DFT results

Y2CoSn3 (Cm)
functional: r2SCAN
E_f: -0.50 eV/atom

MnB4 (Pnnm)
functional: WC
calculated electronic band gap: 0.00 eV

NbAu (Cmme)
functional: PET-MAD-S 1.6 (machine-learned potential)
volume: 17.8 Å³ per atom

rutile GeO2, +6.75% [001]/[110] shear strain
functional: r2SCAN
remark: without LO-TO splitting
highest-frequency Γ mode without LO–TO splitting: 860 1/cm
expt.: unstrained GeO2 (rutile-type, P42/mnm): highest zone-centre phonon = 873 cm⁻¹ (300 K, micro-Raman spectroscopy)

2H-SnS2 (P-3m1), +0.75% shear strain between [1-100] and [0001]
functional: r2SCAN+D3(BJ)
remark: without LO-TO splitting
highest-frequency Γ mode without LO–TO splitting: 345 1/cm
expt.: unstrained SnS2 (P-3m1): highest zone-centre phonon = 339 cm⁻¹ (single crystal, room-temperature far-infrared reflectivity)

PtNi3O6 (R3), under biaxial strain of +3% in the (0001) plane
functional: PBEsol
net magnetization: 0.00 μB per atom

ordered Mg0.2Cd0.2Hg0.6S (R3m)
functional: PBEsol
single-crystal elastic constant C33: 90.29 GPa
single-crystal elastic constant C44: 14.15 GPa
Poisson's ratio (Voigt–Reuss–Hill average): 0.374
polycrystalline longitudinal elastic wave velocity v_l: 3.669 km/s
isotropic aggregate V_S: 1.647 km/s
Debye temperature derived from elastic moduli: 190.1 K

GaAl5Sb3As3 (P3m1)
functional: PET-OMAD-S (machine-learned potential)
remark: without LO-TO splitting
highest-frequency Γ mode without LO–TO splitting: 350 1/cm

NiAs-type TiS, -1.2% [1-100] uniaxial strain
functional: r2SCAN
volume: 14.8 Å³ per atom
expt.: unstrained TiS (P63/mmc): volume = 15.18 Å³/atom (diffraction)

Nb3Ir (Pm-3n)
functional: HSE06
remark: without LO-TO splitting
highest-frequency Γ mode without LO–TO splitting: 333 1/cm

Al3P2As (P3m1)
functional: r2SCAN+rVV10
hole effective mass (harmonic mean over directions): 0.333 m0

CaTlSbBr5Cl (P1)
functional: MVS
hole effective mass (harmonic mean over directions): 1.193 m0

chalcopyrite CuAlSe2 (I-42d), +0.75% [110] uniaxial strain
functional: HSE06
lattice constant a: 5.658 angstrom
unit-cell edge length c: 11.00 angstrom
mass density: 4.688 g/cm^3
nearest-neighbor distance averaged over all atoms: 2.414 angstrom
minimum first-shell coordination distance d_min of Se: 2.402 angstrom
maximum first-shell bond length around selenium: 2.454 angstrom
expt.: unstrained CuAlSe2 (chalcopyrite, I-42d): a = 5.617, c = 10.92 Å (298 K), density = 4.7 g/cm³

wurtzite CdS
functional: LDA
remark: without LO-TO splitting
highest-frequency Γ mode without LO–TO splitting: 312 1/cm
expt.: CdS (F-43m): highest zone-centre phonon = 246 cm⁻¹ (film, 4.1 nm, 100 K, in situ resonant Raman)

Mn3Pt2 (P4/mmm), -1% uniaxial strain along [100]
functional: r2SCAN
remark: not the ground state
density of electronic states g(E) within roughly 0.2 eV on either side of the Fermi level: 0.360 states/eV per atom
spin polarisation near the Fermi level: -32.93 %
maximum site-projected spin moment: 4.179 μB

Y5Co4Cu (P4/mmm), on the lattice of Sc5Co4Cu
functional: HSE06
remark: doubtful
density of electronic states g(E) within roughly 0.2 eV on either side of the Fermi level: 0.397 states/eV per atom

ordered Mg0.5Cd0.5Se0.25S0.75 (P1)
functional: rev-vdW-DF2
remark: doubtful
hole effective mass (harmonic mean over directions): 0.563 m0

CaO3 (Aea2)
functional: DD-r2SCANH
calculated direct gap E_g,dir: 6.658 eV

InTiZnGa (Pmmm)
functional: r2SCAN+D3(BJ)-ATM
E_f: -0.28 eV/atom

Ga2Se2Te (I41md), +1% uniaxial strain along [001]
functional: r2SCAN+SOC
energy relative to the unstrained structure: 0.368 meV/atom
applied uniaxial stress (σ > 0 for tension): 0.404 GPa

Be4Te3O (P-43m)
functional: SevenNet-0 (machine-learned potential)
volume: 17.5 Å³ per atom

Ti2AgAl3 (Cmmm), under biaxial strain of +1.5% in the (010) plane
functional: TM
density of electronic states g(E) within roughly 0.2 eV on either side of the Fermi level: 0.504 states/eV per atom
energy relative to the unstrained structure: 3.907 meV/atom
mean biaxial stress (tension positive): 2.952 GPa

ordered Sc3Si0.5Ge0.5C (Fm-3m)
functional: r2SCAN
mass density: 3.779 g/cm^3
nearest-neighbor distance averaged over all atoms: 2.396 angstrom
lattice constant a: 8.851 angstrom
average nearest-neighbor distance around Si (CN = 12): 3.129 angstrom
average nearest-neighbor distance around Ge (CN = 12): 3.129 angstrom

Sc2Te2O6ClF (Pm)
functional: PBEsol
incompressibility: 40 GPa